Computed values

## HfSnGeSiO$_8$ (I$\bar{4}$, No. 82), 1/1 SL
DFT (PBEsol) results
electron effective mass: 0.35 m_0

## tausonite (SrTiO$_3$)
PW91 results
electron effective mass: 0.57 m_0
observed: electron mass = 1.8 mₑ (roughly, a density-of-states mass, at light doping, below 9 K, from the electronic specific heat, on Nb-doped single crystals)

## PdPtAs$_4$ (P$\bar{1}$, No. 2), 1/1 SL
DFT (PBE) results
remark: doubtful: the k-points may have missed a band edge, or a crossing of bands
electron effective mass: 0.22 m_0

## omeiite (OsAs2) (Pnnm)
r2SCAN meta-GGA results
electron effective mass: 0.76 m_0

## LaYBr$_3$Cl$_3$ (P3, No. 143), 2/2 SL
DFT (PBEsol) results
remark: doubtful
electron effective mass: 1.75 m_0

## B$_2$PSb (R3m, No. 160)
DFT (PBEsol) results
remark: doubtful: the gap is so narrow that the bands may be inverted
electron effective mass: 0.31 m_0

## ordered BaTe$_{0.25}$Se$_{0.75}$ (Pm$\bar{3}$m, No. 221)
DFT (PBE) results
electron effective mass: 0.40 m_0

## SnPbS$_2$ (P2$_1$/m, No. 11), 4/4 SL
rev-vdW-DF2 results
electron effective mass: 0.26 m_0

## LiScSeS (P3m1, No. 156), 4/4 SL
DFT (PBE) results
remark: doubtful: differences from other cells or methods may come from unequal k-meshes, smearings or other settings
electron effective mass: 1.18 m_0

## In3GaTe2S2 (P3m1)
PBEsol+D3 results
remark: doubtful: the gap is so narrow that the bands may be inverted
electron effective mass: 0.26 m_0

## GaAlAsP (Pm, No. 6), 3/3 SL
DFT (PBEsol) results
electron effective mass: 0.11 m_0

## BaSrTiSnO$_6$ (P4/mmm, No. 123), 2/2 SL
DFT (PBEsol) results
electron effective mass: 0.64 m_0

## CsRbCu$_2$S$_4$ (C2/m, No. 12), 2/2 SL
DFT (PBEsol) results
electron effective mass: 0.85 m_0

## CsRbBr2 (P4/mmm), 3 + 3 superlattice
DFT (PBE) results
electron effective mass: 0.36 m_0

## Cd3ZnS2Se2 (Pm)
mBJ results
electron effective mass: 0.22 m_0

## InScGaAlO$_6$ (R3, No. 146), 2/2 SL
DFT-LDA results
electron effective mass: 0.35 m_0

## HfGeZr$_2$O$_8$ (P1, No. 1), 1/1 SL
r2SCAN meta-GGA results
electron effective mass: 2.70 m_0

## ordered ZnS$_{0.75}$Se$_{0.25}$ (Cm, No. 8)
DFT (PBE) results
electron effective mass: 0.15 m_0

## ordered ZnSe$_{0.5}$S$_{0.5}$ (Pmn2$_1$, No. 31)
optB88-vdW results
electron effective mass: 0.12 m_0

## LaYAl$_2$O$_6$ (R32, No. 155), 1/1 SL
r2SCAN meta-GGA results
electron effective mass: 1.64 m_0

## ordered Rb$_{0.5}$Li$_{0.5}$Se (P6$_3$/mmc, No. 194)
DFT (PBEsol) results
electron effective mass: 0.61 m_0

## LaBiTe$_2$F$_2$ (P3m1, No. 156), 2/2 SL
DFT (PBEsol) results
electron effective mass: 0.56 m_0

## CdZnSSe (R3m, No. 160)
DFT (PBE) results
electron effective mass: 0.10 m_0

## LiScS2 (P-6m2)
DFT (PBE) results
remark: doubtful
electron effective mass: 0.98 m_0

## ideal beta-cristobalite GeO2 (Fd-3m)
r2SCAN meta-GGA results
electron effective mass: 0.34 m_0

## H$_2$Cd$_2$O$_2$BrCl (P3m1, No. 156), 2/2 SL
DFT (PBE) results
electron effective mass: 0.28 m_0

## Sn4SSeTe2 (Pm)
r2SCAN+rVV10 results
electron effective mass: 0.23 m_0

## ScTlSeS (P2$_1$/m, No. 11), 2/2 SL
DFT (PBEsol) results
electron effective mass: 0.87 m_0

## LaGaO$_3$ (Pm$\bar{3}$m, No. 221)
PBEsol+D3 results
electron effective mass: 0.56 m_0

## ordered W$_{0.5}$Mo$_{0.5}$Se$_2$ (P$\bar{6}$m2, No. 187)
PBE+D3(BJ) results
electron effective mass: 0.49 m_0

## ordered Mg$_{0.25}$Cd$_{0.75}$Se (P$\bar{4}$3m, No. 215)
WC results
electron effective mass: 0.08 m_0

## GaSbSe$_3$ (Cc, No. 9)
DFT (PBE) results
electron effective mass: 0.58 m_0